Simulation summary

* monoclinic S2Ta3 [P21, #4]: r²SCAN cell volume per atom 19.1 A^3/atom [experiment: S2Ta3 (Aem2): volume = 18.05 Å³/atom (diffraction)]
* pyrochlore lutetium pyrogermanate [Fd-3m, #227]: r²SCAN cell volume per atom 10.7 A^3/atom [experiment: Lu2Ge2O7 (P41212): volume = 12.43 Å³/atom (diffraction)]